Simulation summary

- Mg6ZnO7 (magnesium zinc oxide) [No. 71]: r²SCAN a-axis lattice constant 2.976 angstrom, b-axis length 4.205 angstrom, cell length c 20.83 angstrom, density ρ 4.117 g/cm3, nearest-neighbor distance averaged over all atoms 2.096 angstrom
- zircon-type ZrSiO4: r2SCAN+D3(BJ) mean atomic volume 11 Å³/atom [observed: volume = 10.95 Å³/atom (diffraction)]
- intermetallic Mg3PdGa2Al3 [No. 189]: rev-vdW-DF2 mean atomic volume 18 Å³/atom
- Ca2Rh6GaSnGe2 [P-6m2]: SevenNet-0 (machine-learned potential) bulk modulus B0 135 GPa
- CaLa2InN [P4/mmm]: MS-B86bl mean atomic volume 26 Å³/atom
- CdTl4P4S [No. 160]: GGA-PBEsol mean atomic volume 27 Å³/atom
- InAlAsSb [No. 25], -1.2% (100) biaxial strain: PET-MAD-S 1.6 (machine-learned potential) E_strain 2.838 meV per atom, ⟨σ∥⟩ (tension positive) -1.297 GPa
- La2Zn2Al4SiGe [No. 38]: PET-OMAD-S (machine-learned potential) mean atomic volume 19 Å³/atom